First-principles data

Within r²SCAN, V4Ir6AlIn in I4/mmm is found to have a density ρ of 14.63 g/cc, an average nearest-neighbor distance ⟨dNN⟩ of 2.642 Å, a cell parameter a of 3.976 Å, a c lattice constant of 21.53 Å, an average distance between Al and its 12 nearest neighbours of 2.778 Å and an average distance between In and its 12 nearest neighbours of 2.778 Å.
Within r²SCAN, ordered ScW0.5Mo0.5 in P4mm, #99 is found to have a product of resistivity and electron mean free path in the ab plane of 12.36 10⁻¹⁶ Ω m² and a (ρλ)_c of 28.16 10⁻¹⁶ Ω m².
Al1 Ga1 In2 S4 in C2, #5 was studied in GGA-PBEsol, where its cell parameter a equals 9.804 Å, its cell length b equals 8.009 Å, its c lattice constant equals 5.925 Å, its density ρ equals 4.056 g/cc, its average nearest-neighbor distance ⟨dNN⟩ equals 2.441 Å and its lattice angle β of the conventional cell equals 126.9 deg.
Ga2 In2 S3 Te1 in P3m1, #156 was studied in DFT-LDA, where its lowest Γ-point phonon frequency excluding acoustic modes (imaginary reported as negative) equals 17.68 1/cm.
Al2 Br1 Cl1 Se2 in Cm, #8 was studied in HSE06+D3, where its calculated E_gap equals 4.35 eV.
Within GW (G₀W₀@PBE), Be2Hg2STe3 in Pmm2 (-2% biaxial strain in the (001) plane) is found to have a calculated lowest direct bandgap of 0.565 eV.
Ge3 S2 Se2 Te2 in P3m1, #156 was studied in rVV10, where its mean atomic volume equals 24.5 A^3/atom.
Within GGA-PBEsol, BaGeO3 in R-3 is found to have a static εr of 15.3.
ZnHfN2 in I41/amd was studied in r²SCAN, where its formation energy equals -1.19 eV atom⁻¹.
Ca1 Cu2 Sn2 in C2/m, #12 was studied in MACE-MPA-0 (machine-learned potential), where its compression modulus equals 58 GPa.
Ag1 Al1 Au1 Ga1 Se4 in I-4, #82 was studied in PET-OMAD-S (machine-learned potential), where its formation energy equals -0.42 eV atom⁻¹.
Within GGA-PBEsol, TaNbSi2P2 in P4mm (remark: without LO-TO splitting) is found to have an ω_max(Γ) of 474 1/cm.
Within r²SCAN+D3(BJ)-ATM, Al2 Ga1 N4 Sc1 in P3m1, #156 (+1% uniaxial strain along [0001], other dimensions held) is found to have a strain energy of 1.166 meV/atom and a stress along the uniaxial loading direction (positive for tension) of 3.234 GPa.
Ba2 Nb1 O6 Sn1 in Fm-3m, #225 was studied in HSE, where its calculated E_gap equals 0.00 eV.
Within HSE, Gd1 Pb3 in R-3m, #166 is found to have an electronic density of states near the Fermi level (within about 0.4 eV) of 0.542 states/eV per atom, a spin polarization around the Fermi energy of 5.42 % and a maximum spin magnetic moment on a single atom of 7.204 μ_B.
Mo3 S6 Te2 Ti1 in P3m1, #156 was studied in BEEF-vdW, where its formation energy equals -0.76 eV atom⁻¹.
I2 Li4 O1 in I4/mmm, #139 was studied in DFT-LDA, where its formation energy equals -1.75 eV atom⁻¹.
Experimentally, unstrained In (I4/mmm) has a volume of 26.14 Å³/atom (diffraction). indium metal (In) in I4/mmm, #139 (+0.8% uniaxial strain along [110]) was studied in r²SCAN, where its mean atomic volume equals 26.4 A^3/atom.
Al4 Pt1 Rh3 in P4/mmm, #123 was studied in GGA-PBEsol, where its lowest Γ-point phonon frequency excluding acoustic modes (imaginary reported as negative) equals 79.29 1/cm.
Within GGA-PBEsol, Ca1 Hf2 Ir2 in I4/mmm, #139 is found to have a compression modulus of 132 GPa.
Al1 Si3 Sr2 in P-6m2, #187 was studied in r²SCAN, where its formation energy equals -0.42 eV atom⁻¹.
ordered Mg0.5Cd0.5Se in P-4m2, #115 (-0.75% biaxial strain in the (100) plane) was studied in DFT-LDA, where its calculated lowest direct bandgap equals 1.293 eV.
Ta2NbCN2 in Cm was studied in SevenNet-l3i5 (machine-learned potential), where its compression modulus equals 340 GPa.
Mg2 S1 Se1 Te2 Zn2 in Pm, #6 was studied in r²SCAN, where its directionally averaged hole effective mass (harmonic mean) equals 0.514 m_0, its frequency of the highest optical mode at Γ in the computed cell equals 344.4 1/cm and its E_mix (ref. Mg2Zn2STe3 and Mg2Zn2SSe3, both Pmm2) equals 7.047 meV/atom.
Ba4 C2 Cu1 Li1 O10 in I-42m, #121 (+1.5% uniaxial strain along [100], other dimensions held) was studied in HSE (remark: without LO-TO splitting), where its ω_max(Γ) equals 1496 1/cm.
C4 Ge1 Mo1 W2 in P3m1, #156 (on the lattice of W2MoSiC4) was studied in r²SCAN-L, where its electronic density of states near the Fermi level (within about 0.2 eV) equals 0.485 states/eV per atom.
O8 Si1 Sr6 in Fm-3m, #225 was studied in DFT-LDA, where its calculated lowest direct bandgap equals 1.681 eV.
Al1 Co1 Mn2 in P4mm, #99 was studied in MACE-MPA-0 (machine-learned potential), where its mean atomic volume equals 11.5 A^3/atom.
Co1 Pt7 in I4/mmm, #139 was studied in WC, where its magnetization M equals 0.44 μB per atom.
Measurements on PbBiVO5 (P-1) find a = 5.609, b = 7.111, c = 7.298 Å (298 K, X-ray and neutron diffraction, on the paper's own axes). PbBiVO5 in P-1 was studied in r²SCAN, where its cell length b equals 7.132 Å, its c lattice constant equals 7.186 Å, its density ρ equals 7.043 g/cc, its average nearest-neighbor distance ⟨dNN⟩ equals 1.899 Å, its minimum distance from O to its nearest neighbors equals 1.686 Å and its d_max from O to its first coordination shell equals 2.254 Å.
Ba1 Mn2 Sb2 in I4/mmm, #139 (+3% uniaxial strain along [100], other dimensions held) was studied in HSE (remark: not the ground state), where its magnetization M equals 1.98 μB per atom.
Within r²SCAN, Al2 Ni1 Pt1 in P4/mmm, #123 (on the lattice of RuPtAl2) is found to have an average nearest-neighbor distance ⟨dNN⟩ of 2.607 Å and a ⟨d⟩ from the Ni site to its 8 NNs of 2.607 Å.